DFT results

With PET-OMat-S (machine-learned potential), we obtain for intermetallic Fe₂Pd₇ [P-62m] a bulk modulus B0 of 148 GPa. Calculations on intermetallic AuCu₂Al [P4/mmm] with r2SCAN meta-GGA yield a bulk modulus B0 of 154 GPa. With GGA-PBEsol, we obtain for Li2SiSe3 [Cc] a bulk modulus B0 of 30 GPa. With GGA-PBEsol, we obtain for Hg₃AsI₃ [Pm] a bulk modulus B0 of 13 GPa. In the lab, TiO2 (I41/amd) shows a bulk modulus of 179 GPa (anatase, single crystal, 298 K, high-pressure single-crystal X-ray diffraction). With GGA-PBEsol, we obtain for anatase TiO2 [I41/amd] a bulk modulus B0 of 190 GPa. With GGA-PBEsol, we obtain for CuCoSnTe₄ (copper cobalt tin telluride) [Imma] a bulk modulus B0 of 65 GPa. With MACE-MPA-0 (machine-learned potential), we obtain for Cd₂GeS₄ [I-42m] a bulk modulus B0 of 30 GPa. Calculations on Pd₂AsTe₃ [P-3m1] with r2SCAN meta-GGA yield a bulk modulus B0 of 50 GPa. Experimentally, LiI (rock salt, Fm-3m) has a bulk modulus of 19.16 GPa (single crystal, 295 K, adiabatic, ultrasonic pulse). Calculations on LiI [P63/mmc] with HSE06+D3(BJ) yield a bulk modulus B0 of 27 GPa. With PET-OMAD-S (machine-learned potential), we obtain for Pd₅PbSb (palladium lead antimonide) [P4/mmm] a bulk modulus B0 of 141 GPa. Calculations on intermetallic Ta₂NbMo₃ [R-3m] (on the lattice of Hf2NbMo3) with PET-MAD-S 1.6 (machine-learned potential) yield a bulk modulus B0 of 194 GPa. With HSE06+D3(BJ), we obtain for nickel diselenide [P6₃mc] a bulk modulus B0 of 73 GPa. With EAM (force field), we obtain for intermetallic Co₂AgNi [P4/mmm] a bulk modulus B0 of 146 GPa. With r2SCAN meta-GGA, we obtain for intermetallic VRuCoPd [Pmmm] a bulk modulus B0 of 262 GPa. With PET-OMat-S (machine-learned potential), we obtain for NiMn₂TiO₆ (nickel manganese titanium oxide) [R3] a bulk modulus B0 of 163 GPa. Calculations on intermetallic SrNiGa₆ [P4/mmm] (on the lattice of CaNiGa6) with HSE06 hybrid DFT yield a bulk modulus B0 of 84 GPa. Calculations on U2Hf [P6/mmm] with GGA-PBEsol yield a bulk modulus B0 of 130 GPa. Calculations on Hf₂WTiO₈ (hafnium tungsten titanium oxide) [C222] with PET-OMat-S (machine-learned potential) yield a bulk modulus B0 of 182 GPa. With PET-OMAD-S (machine-learned potential), we obtain for InAlTe₂ (indium aluminum telluride) [I4/mcm] a bulk modulus B0 of 26 GPa. With EAM (force field), we obtain for intermetallic Fe₇Pd [Pmmm] a bulk modulus B0 of 174 GPa. With PET-OMat-S (machine-learned potential), we obtain for intermetallic Ni₃AuZn [C2/c] a bulk modulus B0 of 164 GPa. Calculations on AgIn₃P₂Te₂ [P-4m2] with r2SCAN meta-GGA yield a bulk modulus B0 of 53 GPa. Calculations on BaPtP6 [C2/m] with GGA-PBEsol yield a bulk modulus B0 of 51 GPa. Calculations on W₂B₃ (tungsten boride) [Cmcm] (on the lattice of Cr2B3) with MACE-MPA-0 (machine-learned potential) yield a bulk modulus B0 of 723 GPa.